* calcium lanthanum hydride (CaLaH5) (space group I41md): r2SCAN theoretical density 3.67 g/cm3, formation energy with respect to competing phases 19 meV atom⁻¹, cohesive energy 3.19 eV per atom
* Ca3GeTe4 (space group R3m): rev-vdW-DF2 enthalpy of formation -1.29 eV per atom
* sodium tin iodide (Na2SnI4) (space group C2/m): r2SCAN theoretical density 4.11 g/cm3, formation energy with respect to competing phases 10 meV atom⁻¹, cohesive energy 2.56 eV per atom
* nickel telluride (NiTe) (space group R-3m): r2SCAN+rVV10 volume per atom 19.7 A^3/atom; vs measured: NiTe (P63/mmc): volume 18.45 Å³/atom (diffraction)
* lanthanum cobalt phosphide (LaCo5P3) (space group Cmcm): a learned potential, quasi-harmonic to first order, on a structure that the potential relaxed and DFT didn't average linear thermal expansion coefficient at 300 K (machine-learning potential) 9.0 10⁻⁶/K, mean linear thermal expansion coefficient from 300 to 1000 K predicted by a machine-learning potential 9.9 10⁻⁶/K, Grüneisen parameter γ at 300 K (MLIP) 1.76, constant-volume temperature derivative of pressure at 300 K from a machine-learned force field 4.86 MPa/K, a-axis CTE at 300 K (MLIP) 9.6 10⁻⁶/K, b-axis CTE at 300 K (ML potential) 9.9 10⁻⁶/K
* lanthanum osmium hydride (LaOsH6) (space group R-3m): r2SCAN volume per atom 9.8 A^3/atom
* Cu2ZnSiTe4 (space group Pmm2): r2SCAN+rVV10 net spin moment 0.00 μ_B/atom
* Li2B2Se5 (space group C2/c): r2SCAN net spin moment 0.00 μ_B/atom
* hcp Al (space group P63/mmc): r2SCAN TDDFT absorption depth at 30.4 nm 514.6 nm, TDDFT absorption depth at 58.4 nm 302.5 nm, TD-DFT reflectivity R at λ = 30.4 nm 0.15 %, TD-DFT reflectivity R at λ = 58.4 nm 3.6 %
* rubidium carbide (Rb2C2) (space group P-62m): r2SCAN+rVV10 enthalpy of formation 0.19 eV per atom
* antifluorite K2O (space group Fm-3m): r2SCAN calculated minimum direct band gap 2.76 eV
* Y7Pt3 (space group P63mc): PBEsol, from the Fermi surface directionally averaged Drude plasma energy 1.52 eV
* Mo2BTeSe4 (space group P3m1): r2SCAN+D4 calculated bandgap energy 0.85 eV
* intermetallic PdAuAl4 (space group R-3m): r2SCAN enthalpy of formation -0.56 eV per atom
* BaCdTe2 (space group Pnma): r2SCAN+rVV10 theoretical density 5.70 g/cm3, formation energy with respect to competing phases 42 meV atom⁻¹, cohesive energy 3.42 eV per atom
* Zn2GaTe2Cl3 (space group Cm): r2SCAN+rVV10 net spin moment 0.00 μ_B/atom
* Na7CdBC57 (space group P1), metal: Na: r2SCAN cathodic limit vs. Na 0.00 V, theoretical Na capacity of the first reduction plateau 0 mAh/g, oxidative decomposition voltage relative to sodium metal 0.00 V, gravimetric capacity from sodium released in the initial oxidation step 102 mAh/g
* Ca2Nb2O7 (space group P21): HSE06 calculated bandgap energy 4.59 eV; vs measured: Ca2Nb2O7 (phase not stated): band gap 4.3 eV (powder)
* intermetallic ScZr3Ni2 (space group Cmcm): r2SCAN volume per atom 18.3 A^3/atom
* 3R delafossite YCuO2, element: Cu: r2SCAN main component V_zz of the copper EFG tensor -9.02 10²¹ V/m², Cu quadrupolar asymmetry parameter η_Q 0.00, quadrupolar coupling constant C_Q of copper-63 48.00 MHz, ⁶³Cu nuclear quadrupole resonance frequency 24.00 MHz
* tungsten cobalt phosphide (WCoP) (space group Pnma): r2SCAN root mean square Fermi velocity 2.95 10⁵ m/s
* intermetallic Ba2CuBi (space group Fm-3m): HSE06 volume per atom 36.6 A^3/atom
* Li3FeN2 (space group Ibam): r2SCAN m_e* 4.69 m_e
* GaPH3I3 (space group R3): r2SCAN+D4 volume per atom 27.9 A^3/atom
* Tl2Zr(BO3)2 (space group R-3m): r2SCAN theoretical density 6.45 g/cm3, formation energy with respect to competing phases 1 meV atom⁻¹, cohesive energy 6.02 eV per atom
* Cs3AgO (space group R-3): r2SCAN theoretical density 4.11 g/cm3, formation energy with respect to competing phases 79 meV atom⁻¹, cohesive energy 2.18 eV per atom
* scandium iridium antimonide (ScIrSb) (space group Pnma): r2SCAN enthalpy of formation -0.89 eV per atom
* Lu4NH4 (space group P-3m1): r2SCAN+rVV10 enthalpy of formation -0.97 eV per atom
* AgNO3·H2O (space group P1): r2SCAN+D4 electron density-of-states effective mass 2.01 m_e, minimum CB to CB+1 separation ΔE_min around the CBM 0.56 eV, m*_e along the lightest axis 0.62 m_e, energy of the next band above the CBM at the same k-point, relative to the CBM 0.60 eV, hole density-of-states effective mass 4.74 m_e, closest approach in energy of the top valence band to the next lower band around the VBM 0.02 eV
* GaGeSe (space group P-3m1): r2SCAN+rVV10 volume per atom 24.0 A^3/atom
* ZrTe2Br2 (space group C2/m): r2SCAN+rVV10 formation energy with respect to competing phases 30 meV atom⁻¹
* NaTlBi2Se4 (space group R-3m): r2SCAN, of the electrons alone refractive index (RI) 3.416, refractive index anisotropy (Δn) 0.685